{"compound": "LiBiO3", "space_group": "R-3c", "method": "DFT-PBE", "arithmetic mean of the Voigt and Reuss shear moduli [GPa]": 61.89, "E_Hill [GPa]": 155.3, "C11 [GPa]": 192.0, "C12 [GPa]": 67.64, "C13 [GPa]": 70.01}
{"compound": "MgHgS2", "space_group": "R3m", "method": "DFT-HSE06", "theoretical E_gap [eV]": 1.66}
{"compound": "ordered W0.5Mo0.5O3", "space_group": "Pmm2", "system": "+1.5% (010) biaxial strain, out-of-plane dimension fixed", "method": "DFT-PBE", "E(ε) − E(0) [meV/atom]": 5.809, "average of the two in-plane principal stresses (tension taken as positive) [GPa]": 4.508}
{"compound": "Ge1 N2 Zn1", "space_group": "P-6m2", "method": "r2SCAN+rVV10", "formation enthalpy [eV/atom]": 0.62}
{"compound": "Mg2 O4 Si1", "space_group": "Fd-3m", "method": "DFT-PBE", "theoretical E_gap [eV]": 4.78, "experiment": "Mg2 O4 Si1 (forsterite, Pnma): band gap 7.8 eV"}
{"compound": "tetragonal Fe2As", "space_group": "P4/nmm", "method": "PET-OMat-S (machine-learned potential)", "cell volume per atom [Å³ per atom]": 13.4, "experiment": "volume 13.10 Å³/atom (diffraction)"}
{"compound": "Ga1 Sb1", "space_group": "Immm", "method": "DFT-PBEsol", "remark": "doubtful: differences from other cells or methods may come from unequal k-meshes, smearings or other settings", "bulk modulus B [GPa]": 63, "experiment": "Ga1 Sb1 (6-coordinate): bulk modulus 58.8 GPa (high-pressure phase)"}
{"compound": "Al1 La2 O6 Ru1", "space_group": "P4/mmm", "system": "under 12 GPa pressure", "method": "DFT (LDA)", "near-Fermi-level density of states (DOS, window half-width ≈ 0.2 eV) [states/eV per atom]": 0.267}
{"compound": "S1 Se1 Ta1", "space_group": "P63mc", "method": "DFT-r2SCAN", "near-Fermi-level density of states (DOS, window half-width ≈ 0.2 eV) [states/eV per atom]": 0.766}
{"compound": "As3 Ga2 In4 Sb3", "space_group": "C2", "method": "DFT-r2SCAN", "cell volume per atom [Å³ per atom]": 29.5}
{"compound": "C1 N2 Nb3", "space_group": "R32", "method": "DFT-r2SCAN", "remark": "doubtful: it includes the strain energy of another functional's geometry", "formation enthalpy [eV/atom]": -1.02}
{"compound": "Cl2 Zn1", "system": "two-dimensional structure", "method": "DFT-PBE", "E_vac − E_VBM [eV]": 7.89}
{"compound": "Rb2TaNbO6", "space_group": "Pmm2", "system": "at 20 GPa", "method": "DFT-r2SCAN", "largest Nb–ligand distance in the first coordination shell [angstrom]": 1.964, "(V − V0)/V0 [%]": -10.44}
{"compound": "Lu1 O3 Y1", "space_group": "Pm-3m", "method": "DFT-r2SCAN", "theoretical density [g/cm3]": 7.079, "mean nearest-neighbour (NN) spacing [angstrom]": 2.264, "lattice parameter a [angstrom]": 4.182, "Lu-site bond length averaged over the 6 nearest neighbours [angstrom]": 2.091}
{"compound": "Hf3SnS8", "space_group": "P-4m2", "method": "SevenNet-l3i5 (machine-learned potential)", "formation enthalpy [eV/atom]": -1.04}
{"compound": "Se4 Sn1 Ti1", "space_group": "P3m1", "system": "+1.5% axial strain in the [0001] direction", "method": "DFT (LDA)", "lowest q = 0 optical phonon frequency ν_opt (minus sign if imaginary) [cm-1]": 17.91}
{"compound": "Ni6MgAlC2", "space_group": "P4/mmm", "method": "AM05", "theoretical E_gap [eV]": 0.00}
{"compound": "eskolaite (Cr2O3)", "method": "DFT-PBEsol", "lattice parameter a [angstrom]": 4.847, "lattice parameter c [angstrom]": 13.74, "theoretical density [g/cm3]": 5.418, "mean nearest-neighbour (NN) spacing [angstrom]": 1.939, "minimum first-shell distance around O [angstrom]": 1.939, "largest O–ligand distance in the first coordination shell [angstrom]": 1.999, "experiment": "a = 4.954 Å (hexagonal), density 5.21 g/cm³ (corundum)"}
{"compound": "As1 Nb1 O4", "space_group": "Cmmm", "system": "lattice fixed to that of SbNbO4", "method": "DFT (LDA)", "hole effective mass mh* harmonically averaged over directions [mₑ]": 1.741}
{"compound": "GeSi7C8", "space_group": "R3m", "system": "-2% uniaxial strain along [0001]", "method": "DFT-PBE", "electron effective mass m* [mₑ]": 0.44}
{"compound": "Ba1 Ir6 Si4 Ti1", "space_group": "P6/mmm", "method": "DFT-PBEsol", "theoretical E_gap [eV]": 0.00}
{"compound": "Al4Te2SeS", "space_group": "P3m1", "method": "GW (G₀W₀@PBE)", "theoretical E_gap [eV]": 1.65}
{"compound": "Co1 Ir1 Ni1 Si6", "space_group": "I4mm", "system": "+3% (001) biaxial strain", "method": "DFT-r2SCAN", "theoretical E_gap [eV]": 0.00}
{"compound": "ordered Ge0.75Si0.25", "space_group": "R3m", "system": "-1.2% (11-20) biaxial strain", "method": "DFT-PBE", "lowest q = 0 optical phonon frequency ν_opt (minus sign if imaginary) [cm-1]": 66.14}